{"compound": "C2NbZr", "space_group": "P4/nmm", "method": "linear response in PBEsol", "λ": 0.78}
{"compound": "aluminum oxyfluoride", "space_group": "Cmcm", "method": "r2SCAN", "magnetization M [μB/atom]": 0.00}
{"compound": "Al4Ge6La4O13Si12", "space_group": "Immm", "system": "gap: own, wavelength: 365, period: 100, width: 30, height: 150", "method": "r²SCAN, with independent particles", "refractive index n of the film at 365 nm": 4.03, "k_film(365 nm)": 1.58}
{"compound": "RuSiV2", "space_group": "Pma2", "method": "r2SCAN", "magnetization M [μB/atom]": 0.00}
{"compound": "Ag2AsO6V", "space_group": "P-1", "method": "HSE06", "calculated band gap [eV]": 2.92}
{"compound": "BaNPSr2", "space_group": "P63/mmc", "method": "r2SCAN", "ΔEf [eV/atom]": -0.96}
{"compound": "As2BeGe", "space_group": "I-42d", "method": "phonons at Γ and the response to a field (r²SCAN)", "DC dielectric constant specified in the AMSET settings": 12.2, "polar phonon effective energy ħω_eff [meV]": 34}
{"compound": "Na2SiC2O4F6", "space_group": "P-3m1", "method": "r²SCAN+rVV10", "ΔEf [eV/atom]": -2.49}
{"compound": "zinc metaborate", "space_group": "I-4", "system": "temperature: 300", "method": "r2SCAN", "r2SCAN Boltzmann-transport lattice thermal conductivity κl along the best-conducting direction at 300 K [W/m·K]": 28.94, "isotopically pure average lattice thermal conductivity at 300 K (r2SCAN, BTE) [W/m·K]": 29.72, "4ph scattering rate Γ_4ph normalised by the total rate for heat-carrying modes at 300 K (BTE with r2SCAN force constants) [%]": 4.1, "cutoff MFP giving half of the total lattice thermal conductivity at 300 K by the BTE with the r2SCAN meta-GGA [nm]": 233.0, "κph,a (300 K, r2SCAN BTE) [W/m·K]": 28.16, "r2SCAN lattice thermal conductivity κL in the b direction at 300 K from the phonon Boltzmann equation [W/m·K]": 28.16}
{"compound": "Cd4N2Se", "space_group": "I-4", "method": "HSE06", "ΔEf [eV/atom]": 0.28}
{"compound": "AlGe2Y2", "space_group": "P4/mbm", "system": "spin-orbit: if heavy", "method": "r2SCAN", "e-ph-limited resistivity at 300 K, minimised over current direction [μΩ cm]": 41.21, "ratio of the largest to the smallest principal resistivity": 1.68, "electrical resistivity due to phonon scattering at 77 K in the Ziman approximation, using r2SCAN with any correction for spin-orbit interaction [μΩ cm]": 8.72, "temperature coefficient of the phonon-limited resistivity at 300 K (r2SCAN, with any spin-orbit correction) [% per K]": 0.363, "electron transport relaxation time τtr at 300 K (Drude model, r2SCAN, incl. any SOC correction) [fs]": 8.4, "ħω_p (r2SCAN, incl. any SOC correction) [eV]": 3.20}
{"compound": "Al2B2Fe3", "space_group": "Cmmm", "method": "r2SCAN", "ΔEf [eV/atom]": -0.27}
{"compound": "Sc4Rh3Ir", "space_group": "I4/mmm", "method": "the Boltzmann equation for a metal (r²SCAN, scaled by Ziman's formula, with PBEsol's spin-orbit correction)", "electrical resistivity due to phonon scattering at 77 K in the Ziman approximation, using r2SCAN with any correction for spin-orbit interaction [μΩ cm]": 0.97}
{"compound": "MgGe3Te4", "space_group": "R3m", "system": "temperature: 600, bands: hse06, carriers: holes, doping: 19", "method": "AMSET without the carriers' screening of phonons (r²SCAN's bands fitted to HSE06's, with spin-orbit coupling)", "μh (AMSET, 600 K) [cm²/Vs]": 142, "AMSET hole mobility along the second-best axis at 600 K [cm²/Vs]": 139, "fraction of hole scattering due to polar phonons in the pure crystal at 600 K [%]": 88, "1/τ_POP (holes, pure crystal, 600 K) [per ps]": 45.8, "hole mobility at p = 10¹⁹ cm⁻³ and 600 K (AMSET) [cm²/Vs]": 135, "hole conductivity σp from AMSET (10¹⁹ holes/cm³, 600 K) [S/cm]": 216}
{"compound": "S3Sc3Se", "space_group": "Cm", "method": "r2SCAN", "rms Fermi velocity [10⁵ m/s]": 5.03, "plasma frequency along the a axis [eV]": 2.59, "ωp (E ∥ b) [eV]": 3.67, "plasma frequency along the c axis [eV]": 2.86}
{"compound": "Ba3Sn6ThTl2", "space_group": "P-3m1", "method": "vdW-DF-cx", "magnetization M [μB/atom]": 0.00}
{"compound": "Ba2HgO6Te", "space_group": "Fm-3m", "method": "r2SCAN", "shear modulus G [GPa]": 35.6, "elastic modulus [GPa]": 97.2}
{"compound": "Sr4HgMn2O9", "space_group": "P321", "method": "r²SCAN+U", "ΔEf [eV/atom]": -2.45}
{"compound": "stannite copper cadmium tin selenide", "method": "r²SCAN+rVV10", "density [g/cc]": 5.78, "energy relative to competing phases [meV/atom]": 9, "cohesive energy per atom [eV/atom]": 3.40, "D(EF) [per eV per atom]": 0.00, "experiment": "density 5.75 g/cm³ (tetragonal)"}
{"compound": "AgInMo2O8", "space_group": "P2/c", "method": "HSE06", "mean atomic volume [Å^3/atom]": 12.6}
{"compound": "lanthanum scandate", "space_group": "R3c", "method": "HSE06", "calculated band gap [eV]": 5.87, "experiment": "LaScO3 (Pnma): band gap 6.0 eV (onset of optical conductivity)"}
{"compound": "Suzuki-type Li6MgBr8", "space_group": "Fm-3m", "method": "r2SCAN", "magnetization M [μB/atom]": 0.00}
{"compound": "Si3As4O12", "space_group": "C2", "system": "(001) surface", "method": "r²SCAN+rVV10", "surface energy per unit area [J/m²]": 0.30}
{"compound": "As4CuGaGeSi", "space_group": "I-4", "method": "r2SCAN", "mean atomic volume [Å^3/atom]": 21.6}